Task: estimate the HSE06 result for InAl4N2P3 (R3m).
Answer: computed band gap 0.61 eV

Task: estimate the HSE06 result for Ag2CsO8P2Sc (P-3m1) (using the CsK2ScP2O8 cell parameters).
Answer: computed band gap 3.85 eV

Q: What does HSEsol give for BNbO4 (F-43m) (+2% biaxial strain in the (001) plane)?
A: The computed band gap is 5.83 eV.

Task: estimate the SCAN+rVV10 result for BiF6K2Rb (R3) (+3% (11-20) biaxial strain, out-of-plane dimension fixed).
Answer: computed band gap 5.19 eV

Task: estimate the DD-RSH-CAM result for Ag2KRbTe2 (C2/m).
Answer: computed band gap 1.65 eV

Q: What does GGA-PBEsol give for ErTe2Tl (R-3m) (remark: not the ground state)?
A: The computed band gap is 0.00 eV.

Q: What does HSE06 give for AsCl6Li2Tl (R-3)?
A: The computed band gap is 3.77 eV.

Q: What does DD-r²SCANH give for Br6LiRb2Rh (P-3m1) (+1% uniaxial deformation along [11-20])?
A: The computed band gap is 4.25 eV.

In experiments on unstrained Sr2CrNbO6 (Fm-3m), the band gap is 2.36 eV (diffuse reflectance).
Q: What does GGA-PBEsol give for Sr2CrNbO6 (C2/m) (+3% uniaxial strain along [010], other dimensions held) (remark: not the ground state)?
A: The computed band gap is 0.46 eV.

Q: What does HSE06 give for Li2MgN2Zn (R3m)?
A: The computed band gap is 2.63 eV.

Task: estimate the AM05 result for C3N6Y2 (C2/m).
Answer: computed band gap 2.45 eV

Q: What does HSE06 give for Ag2CuRh (P4mm)?
A: The computed band gap is 0.00 eV.

Task: estimate the GGA-PBEsol result for V3W5 (Im-3m) (using the Nb3W5 cell parameters).
Answer: computed band gap 0.00 eV

Task: estimate the PBEsol0 result for Bi2AsSe2 (C2/m).
Answer: computed band gap 0.92 eV

Task: estimate the MN12-SX result for As4BeGe2Zn (I-4) (+0.5% uniaxial deformation along [110]).
Answer: computed band gap 0.98 eV

Q: What does evGW0@r²SCAN give for CsF6I (R-3) (+2% (10-10) biaxial strain, out-of-plane dimension fixed)?
A: The computed band gap is 7.47 eV.

Q: What does GW (G₀W₀@r²SCAN) give for In8NP7 (P-4m2)?
A: The computed band gap is 0.53 eV.

Task: estimate the HSE12 result for half-Heusler BiErPt.
Answer: computed band gap 0.00 eV

Task: estimate the rev-vdW-DF2 result for Au2GeMg2Si3Sr2 (C2).
Answer: computed band gap 0.00 eV

As measured, SiC (F-43m) has a band gap of 2.2 eV (β (cubic, diamond-type)).
Q: What does HSE06 give for 3C-SiC (F-43m)?
A: The computed band gap is 2.22 eV.

Measurements on TeO3 (R-3c) find a band gap of 3.1 eV (reanalysis of a published diffuse reflectance spectrum).
Q: What does LDA give for TeO3 (R-3c)?
A: The computed band gap is 1.65 eV.

Q: What does HSE06 give for BiIn4Sb3 (P-43m)?
A: The computed band gap is 0.00 eV.

Task: estimate the GGA-PBEsol result for AlMoW2 (P42/mmc).
Answer: computed band gap 0.00 eV

Q: What does HISS give for HgS2Sn (R-3m)?
A: The computed band gap is 0.00 eV.